trigonal TiV<sub>2</sub>Si<sub>2</sub>C<sub>5</sub> in No. 156, at the lattice parameters of TiNb<sub>2</sub>Si<sub>2</sub>C<sub>5</sub> by r²SCAN → lowest optical phonon frequency at Γ (imaginary shown as negative) 87.26 1/cm
delafossite CuGaO<sub>2</sub>, under 2.5 GPa pressure by r²SCAN → lowest optical phonon frequency at Γ (imaginary shown as negative) 132.5 1/cm, mean clamped-ion dielectric constant 5.497, directionally averaged long-wavelength refractive index 2.345, Δn (n<sub>e</sub> − n<sub>o</sub>) -0.318
rhombohedral indium gallium phosphide (In<sub>4</sub>GaP<sub>5</sub>) in No. 160 by GFN1-xTB (tight binding) → lowest optical phonon frequency at Γ (imaginary shown as negative) 35.55 1/cm
zinc-blende BN, +1.2% axial strain in the [001] direction by PBEsol → lowest optical phonon frequency at Γ (imaginary shown as negative) 1036 1/cm, mean phonon thermal conductivity κ<sub>ph</sub> at a temperature of 300 K 862.1 W/m·K, lattice thermal conductivity perpendicular to the c axis at 300 K 867.2 W/m·K, lattice thermal conductivity parallel to c (300 K) 852.0 W/m·K, average κ<sub>L</sub> at 300 K (isotopically pure) 1828 W/m·K [experimental value: unstrained BN (F-43m): thermal conductivity = 760 W/(m K) (300 K); unstrained BN (cubic, F-43m): thermal conductivity = 6 W/(cm K) (polycrystal), thermal conductivity = 740 W/(m K) (296 K)]
rhombohedral strontium copper silver arsenide (Sr<sub>3</sub>CuAg<sub>2</sub>As<sub>3</sub>) in No. 155, (10-10) in-plane biaxial strain of -2% by PET-OMAD-S (machine-learned potential) → lowest optical phonon frequency at Γ (imaginary shown as negative) 61.02 1/cm
monoclinic BiSbTe<sub>2</sub>Br<sub>2</sub> in No. 6 by optB88-vdW → lowest optical phonon frequency at Γ (imaginary shown as negative) 48.43 1/cm
rhombohedral sodium strontium lithium chloride (NaSr<sub>2</sub>LiCl<sub>6</sub>) in No. 146 by r²SCAN → lowest optical phonon frequency at Γ (imaginary shown as negative) 79.14 1/cm, mean clamped-ion dielectric constant 2.576, directionally averaged long-wavelength refractive index 1.605, Δn (n<sub>e</sub> − n<sub>o</sub>) -0.008
tetragonal potassium calcium phosphide (KCaP) in No. 129 by PBEsol → lowest optical phonon frequency at Γ (imaginary shown as negative) 52.07 1/cm, mean clamped-ion dielectric constant 5.537, directionally averaged long-wavelength refractive index 2.353
orthorhombic MoPt<sub>3</sub> intermetallic in No. 59 by PBEsol → lowest optical phonon frequency at Γ (imaginary shown as negative) 90.13 1/cm
trigonal Sn<sub>2</sub>VS<sub>3</sub>Se<sub>3</sub> in No. 156, under 1 GPa pressure by rVV10 → lowest optical phonon frequency at Γ (imaginary shown as negative) -95.28 1/cm
HfNbCr4 in F-43m by HSE06 → lowest optical phonon frequency at Γ (imaginary shown as negative) 180.7 1/cm
Y6In2GaP3 in C2/m by PET-OMat-S (machine-learned potential) → lowest optical phonon frequency at Γ (imaginary shown as negative) 45.87 1/cm
rhombohedral cadmium zinc sulfide (CdZn<sub>6</sub>S<sub>7</sub>) in No. 160, +3.6% [11-20]/[0001] shear strain by PET-OMat-S (machine-learned potential) → lowest optical phonon frequency at Γ (imaginary shown as negative) 32.31 1/cm
Ti6Al3CN2 in C2/m by HSE12s → lowest optical phonon frequency at Γ (imaginary shown as negative) 195.2 1/cm
hexagonal manganese germanide (Mn<sub>2</sub>Ge) in No. 194, +3% [0001]/[11-20] shear strain by MACE-MPA-0 (machine-learned potential) → lowest optical phonon frequency at Γ (imaginary shown as negative) -52.02 1/cm
orthorhombic scandium germanide (ScGe) in No. 63, (001) in-plane biaxial strain of +1.6% by r²SCAN → lowest optical phonon frequency at Γ (imaginary shown as negative) 110.2 1/cm
orthorhombic Ti<sub>2</sub>NbSn intermetallic in No. 63 by PBEsol → lowest optical phonon frequency at Γ (imaginary shown as negative) 94.96 1/cm, electron-phonon coupling parameter 0.512, electron MFP at 300 K 2.388 nm
tetragonal Ta<sub>5</sub>Pt<sub>2</sub> intermetallic in No. 139 by SevenNet-0 (machine-learned potential) → lowest optical phonon frequency at Γ (imaginary shown as negative) 41.65 1/cm
trigonal copper zirconium phosphide (Cu<sub>2</sub>ZrP<sub>2</sub>) in No. 164, +1.5% axial strain in the [0001] direction by HSE06 → lowest optical phonon frequency at Γ (imaginary shown as negative) 111.1 1/cm
hexagonal SbTeCl in No. 186 by rev-vdW-DF2 → lowest optical phonon frequency at Γ (imaginary shown as negative) 22.86 1/cm, mean phonon thermal conductivity κ<sub>ph</sub> at a temperature of 300 K 2.249 W/m·K, lattice thermal conductivity perpendicular to the c axis at 300 K 2.962 W/m·K, lattice thermal conductivity parallel to c (300 K) 0.824 W/m·K, average κ<sub>L</sub> at 300 K (isotopically pure) 2.266 W/m·K
orthorhombic tin germanide (SnGe<sub>2</sub>) in No. 44 by r²SCAN → lowest optical phonon frequency at Γ (imaginary shown as negative) 59.77 1/cm
orthorhombic Sc<sub>3</sub>Sb<sub>2</sub>Se in No. 71, -3.6% axial strain in the [100] direction by PET-OMAD-S (machine-learned potential) → lowest optical phonon frequency at Γ (imaginary shown as negative) 51.61 1/cm
hexagonal V<sub>2</sub>Ru<sub>3</sub>Ir<sub>3</sub> intermetallic in No. 187 by PET-MAD-S 1.6 (machine-learned potential) → lowest optical phonon frequency at Γ (imaginary shown as negative) 74.98 1/cm
AgTi2As3 in P-4m2 by PET-OMat-S (machine-learned potential) → lowest optical phonon frequency at Γ (imaginary shown as negative) 58.32 1/cm